PET-OMAD-S (machine-learned potential) gives HgZnMg2SeTe3 (Pm) a cell volume per atom of 30.6 Å³/atom.
PBEsol gives AlCuCo (I4mm) an electronic density of states near the Fermi level (within about 0.2 eV) of 0.498 states/eV per atom, a mean Fermi speed of 3.756 10⁵ m/s, a VRH shear modulus G of 81.02 GPa, an isotropic Young's modulus in the Voigt–Reuss–Hill (VRH) scheme of 210.6 GPa, an elastic tensor component C11 of 240.1 GPa and an elastic tensor component C12 of 139.7 GPa.
SevenNet-l3i5 (machine-learned potential) gives LaScTa2O8 (C222) (remark: doubtful: the cell and its end members may not have kept one structure) an alloy formation enthalpy from the I-4m2 parent compounds ScTaO4 and LaTaO4 of 6.102 meV atom⁻¹.
r2SCAN gives GeWO5 (Pmma) (remark: doubtful: it includes the strain energy of another functional's geometry) an enthalpy of formation of -1.81 eV atom⁻¹.
PBEsol gives a neutral vacant Mo site in MoWO4 (P-6m2) (24-atom cell, chemical potentials of the pure elements) (remark: doubtful: it includes the strain energy of another functional's geometry) a defect formation enthalpy ΔHf of 6.47 eV.
PET-OMat-S (machine-learned potential) gives alpha-MnTe (P63/mmc) (remark: not the ground state) a cell volume per atom of 23.3 Å³/atom. Measurements on it find a volume of 25.20 Å³/atom (diffraction).
PBE predicts that a C atom occupying a N lattice site (next to 6 Nb) in TiNb3N4 (P-6m2) (dopant: C, 6.25%) has a lattice parameter a of 2.955 Å, a lattice parameter c of 11.32 Å, an average bond length at the dopant site (6 nearest neighbors) of 2.229 Å and a change in cell volume per atom of 0.323 %.
PBE0+D3(BJ)-ATM predicts that a C atom occupying a N lattice site in rock-salt AlN (dopant: C, 6.25%) has a computed largest energy gap near the Fermi level of 5.275 eV, a computed ε(lowest unoccupied) − ε(highest occupied) of 0.000 eV and a maximum site-projected spin moment of 0.256 μB. Experimentally, undoped AlN (2H, P63mc) has a band gap of 6.2 eV (300 K).